Simulation summary

formula, symmetry, case, observed, functional, remark, result
NiCuAl2, Imm2, "+1% uniaxial strain along [001], other dimensions held", -, GGA-PBEsol, -, average nearest-neighbor distance 2.484 Å; shortest Ni nearest-neighbour distance 2.478 Å; maximum distance from Ni to its first-shell neighbors 2.819 Å
pyrite-type palladium diarsenide, -, -, -, r²SCAN, without LO-TO splitting, highest phonon wavenumber at q = 0 (without LO–TO splitting) 267 1/cm
cubic ruthenium ditelluride, -, +1% (001) biaxial strain, "unstrained RuTe2 (Pa-3): band gap = 0.39 eV (single crystal, optical absorption)", PBE+rVV10L, doubtful: the gap is so narrow that the bands may be crossed or inverted, calculated E_gap 0.10 eV
CaH₄ZnO₄, -, "two-dimensional (2D) nanosheet, -1% equibiaxial in-plane strain", -, WC, -, calculated direct band gap 2.982 eV
InTlSeTe, "Ima2, No. 46", -, -, GGA-PBE, -, average volume per atom 32.6 Å³/atom
Zn₂CaP₂, "P-3m1, No. 164", "(0001)-plane biaxial strain: +2%, cell clamped out of plane", -, GGA-PBEsol, -, average nearest-neighbor distance 2.546 Å; shortest Ca nearest-neighbour distance 2.939 Å; maximum distance from Ca to its first-shell neighbors 2.939 Å
chalcopyrite zinc tin phosphide, -, +0.8% (100) biaxial strain, "unstrained ZnSnP2 (chalcopyrite, I-42d): a = 5.651, c = 11.302 Å (ordered, X-ray diffraction), density = 4.527 g/cm³ (X-ray)", GGA-PBEsol, -, cell parameter along the c axis 11.37 Å; ρ 4.545 g/cm^3; average nearest-neighbor distance 2.408 Å; shortest Sn nearest-neighbour distance 2.523 Å; maximum distance from Sn to its first-shell neighbors 2.524 Å; strain component in the direction normal to (100) -0.817 %
Cu₃TeS₃Cl, "R3m, No. 160", -, -, DFT-LDA, -, directional harmonic mean hole mass ⟨1/mh*⟩⁻¹ 0.862 m₀
In₄GaP₄As, "R3m, No. 160", -, -, SevenNet-0 (machine-learned potential), -, B0 53 GPa
MgZnSSe, P3m1, at 6 GPa, -, SevenNet-0 (machine-learned potential), -, average volume per atom 21.4 Å³/atom
Sn₂Si₅Ge₇, "Imm2, No. 44", "Imm2 ordering, 43% unlike pairs", -, GFN1-xTB (tight binding), -, average volume per atom 24.3 Å³/atom
B1 lithium bromide, -, under 3 GPa pressure, "LiBr (rock salt, Fm-3m) at ambient pressure: band gap = 7.6 eV (mostly low-temperature values)", GW (G0W0@PBE), -, calculated E_gap 7.57 eV
Sn₂Cu₃Ag₃, "P-6m2, No. 187", "+2.4% [1-100] uniaxial strain, lateral dimensions fixed", -, MACE-MPA-0 (machine-learned potential), -, energy difference ΔE with respect to the unstrained lattice 2.640 meV/atom; uniaxial normal stress (compression negative) 1.969 GPa
Ni₃Pd₃Co₂Ge₈, "Pm, No. 6", +0.8% (100) biaxial strain, -, GGA-PBEsol, -, density of states within about 0.4 eV of the Fermi energy 0.397 states/eV per atom
SnSb₂Te₄, -, "two-dimensional (2D) nanosheet, -1.2% equibiaxial in-plane strain", -, GGA-PBE, -, lowest Γ-point phonon frequency excluding acoustic modes (imaginary reported as negative) 30.73 1/cm
Cd3SSeTe, P3m1, +1.5% biaxial strain in the (0001) plane, -, GGA-PBEsol, -, energy difference ΔE with respect to the unstrained lattice 2.887 meV/atom; average in-plane stress (σxx + σyy)/2 (tensile > 0) 1.185 GPa